Simulation summary

CoNi$_{2}$B$_{3}$ (Amm2, No. 38), point defect v$_\text{B}^{×}$ (site 3 of 4), 36-atom cell, μ$_{i}$ = μ$_{i}$(pure element) | PET-OMAD-S (machine-learned potential) | defect formation enthalpy ΔH$_{f}$ 0.17 eV
B1 LiCl, point defect v$_\text{Cl}^{×}$, 32-atom cell, Li-rich growth conditions | MACE-MPA-0+D3(BJ) (machine-learned potential) | defect formation enthalpy ΔH$_{f}$ -0.71 eV
NaI (Fm-3m), (110) surface, 11.3 Å film | HSE06 hybrid DFT | electron affinity 2.13 eV; vs measured: NaI (Fm-3m): electron affinity = 1.5 eV
Ni(110) surface, 7.3 Å thick film | DFT-LDA (remark: doubtful: it includes the strain energy of another functional's geometry) | surface energy σ 3.40 J/m2; vs measured: Ni (Fm-3m): mean surface energy = 2.28 J/m² (solid-vapor surface)
CoAgAl$_{2}$ (P4/mmm, No. 123) | GGA-PBEsol | ΔH$_{f}$ -0.36 eV per atom
TiMoC (P3m1) | GGA-PBE (remark: without LO-TO splitting) | highest Γ-point phonon frequency 647 cm-1
MgPt2In3 (R3m), neutral B interstitial, 24-atom cell | GGA-PBEsol | near-Fermi-level density of states (DOS, window half-width ≈ 0.4 eV) 0.401 states/eV per atom
Ti$_{2}$N$_{2}$S (Cmc2$_{1}$, No. 36) | GGA-PBEsol | ΔH$_{f}$ -1.30 eV per atom
ordered CdTe$_{0.5}$Se$_{0.5}$ (P-4m2, No. 115), point defect v$_\text{Cd}^{×}$, calculated in a cell of 32 atoms | GGA-PBE | calculated largest energy gap near the Fermi level 0.571 eV | calculated HOMO-LUMO gap 0.000 eV
KNi$_{2}$Se$_{2}$ (I4/mmm, No. 139), point defect v$_\text{K}^{×}$, calculated in a cell of 25 atoms | GGA-PBEsol | near-Fermi-level density of states (DOS, window half-width ≈ 0.4 eV) 1.116 states/eV per atom
ordered W$_{0.5}$Mo$_{0.5}$(001) surface (Pmmm, No. 47), 6.7 Å thick film | GGA-PBE | electron work function 4.75 eV
tetragonal WO3 (P4/ncc), N substituting for O (next to 1 W), 4.17% N | r2SCAN meta-GGA | average nearest-neighbor distance at the doped site 1.800 Å
zinc-blende HfN, point defect Nb$_\text{Hf}$, substitution level 1/16 | GGA-PBE | near-Fermi-level density of states (DOS, window half-width ≈ 0.4 eV) 0.351 states/eV per atom
Au2PbP2 (Cmcm) | GGA-PBEsol | average volume per atom 20.6 Å³/atom; vs measured: volume = 20.64 Å³/atom (diffraction)
Zr2Ti2Te7Se, sheet | GGA-PBEsol | ΔH$_{f}$ -0.80 eV per atom
Ga4TeSeS2 (Cm), sheet, 1 layer | MS2 (remark: doubtful) | average electron effective mass 0.24 m₀